DFT results

DFT (r2SCAN) predicts that Ni4GeSi in Pmc21 has a calculated band gap of 0.00 eV.

ADP (force field) predicts that zirconium (Zr) in Fm-3m has a shear modulus (Hill average) of 25.32 GPa, a Young's modulus (Hill average) of 71.14 GPa, an elastic constant C11 of 127.3 GPa, an elastic constant C12 of 123.5 GPa, an elastic constant C44 of 75.58 GPa and a Poisson's ratio (Hill average) of 0.405. When Zr (P63/mmc) is measured, the Young's modulus is 94.5 GPa. When Zr (hcp, P63/mmc) is measured, the shear modulus is 35 GPa. When Zr (α (hcp), P63/mmc) is measured, the Poisson's ratio is 0.35 (298 K).

optB88-vdW gives beta-SbO2 in C2/c a volume of 13.3 Å³ per atom. When SbO2 (C2/c) is measured, the volume is 12.66 Å³/atom (diffraction).

PET-OMat-S (machine-learned potential) gives AlGaN4Sc2 in Pmmm a lowest optical phonon at the zone centre (negative if imaginary) of 41.18 cm⁻¹.

SevenNet-0 (machine-learned potential) gives Pb3ZrHf2O9 in Cmmm a volume of 14.6 Å³ per atom.

DFT (PBEsol) predicts that Br3Cs2I3Pb2 in Pmmm (2 GPa) has a hole mass (harmonic mean over directions) of 0.079 m_e.

SevenNet-l3i5 (machine-learned potential) predicts that As2CaMg2 in P-3m1 (remark: without LO-TO splitting) has a highest zone-center phonon of 251 cm⁻¹.

DFT (PBEsol) predicts that AlBi3In2 in P3m1 (remark: without LO-TO splitting) has a highest zone-center phonon of 270 cm⁻¹.

DFT (PBE) gives Cs2Au2I3Cl3 in Fmm2 (-3.6% uniaxial strain along [001], other dimensions held) a mean distance to the nearest neighbour of 2.797 Å, a shortest distance from Au to its first shell of neighbours of 2.335 Å and a longest distance from Au to its first shell of neighbours of 2.700 Å.

hybrid DFT (HSE06) gives Li2ZnO2 in P21/c a calculated band gap of 3.89 eV.

DFT (LDA) predicts that AgGaOTe in R3m (remark: doubtful) has a longest distance from Ag to its first shell of neighbours of 3.261 Å.

DFT (PBEsol) predicts that BaO6Pb2Sr in Imm2 (+4.5% [100]/[010] shear strain) has a calculated band gap of 0.40 eV.

DFT (PBEsol) predicts that CSiSn in C2/m has a mean distance from the C site to its 4 nearest neighbours of 1.988 Å.

DFT (r2SCAN) predicts that tetrataenite (FeNi) has a magnetic moment of 1.73 μB per atom. In the lab, Fe0.5Ni0.5 (alloy, Fm-3m) shows a saturation moment per atom of 1.69 μB (experimental value quoted from Swartzendruber et al.).

MACE-MPA-0 (machine-learned potential) gives MgPtTiO4 in Imma a bulk modulus of 100 GPa.

DFT (r2SCAN) gives titania (TiO2) in P3_221 (under biaxial strain of +2.4% in the (0001) plane) (remark: doubtful) a hole mass (harmonic mean over directions) of 1.598 m_e. In experiments on unstrained TiO2 (anatase, I41/amd), the hole mass is 0.8 m_e (298 K).

DFT (r2SCAN) predicts that perovskite lutetium chromite (under biaxial strain of +3% in the (001) plane) (remark: not the ground state) has a largest spin moment on one atom of 2.400 μB. As measured, unstrained LuCrO3 (orthorhombic perovskite, Pnma) has an ordered moment of 2.5 μB (for Cr, neutron diffraction).

DFT (PBE) gives NbO4V in Cmmm a formation energy of -2.55 eV per atom.

optB88-vdW predicts that MgSn3Cd2O6 in P4mm (at 4.5 GPa) has a calculated band gap of 0.33 eV.

DFT (LDA) gives AgInO2 in R-3m (remark: doubtful) a density of states within about 0.2 eV of the Fermi level of 0.091 states/eV per atom.

DFT (PBEsol) gives Ni7Pd in Fm-3m a magnetic moment of 0.61 μB per atom.

revPBE gives FeMgO2 in C2/m (remark: not the ground state) a calculated band gap of 0.00 eV.

PBE+D3(BJ) gives palladium disulfide (PdS2) in Pbca a lattice constant a of 5.521 Å, a lattice constant b of 5.586 Å, a lattice constant c of 7.082 Å, a density of 5.186 g/cm³, a mean distance to the nearest neighbour of 2.170 Å and a shortest distance from S to its first shell of neighbours of 2.086 Å. In the lab, it shows a = 5.46, b = 5.541, c = 7.531 Å (powder, on the paper's own axes) and a density of 4.75 g/cm³.

HSEsol gives a sheet of PbTiTe3 a calculated band gap of 0.00 eV.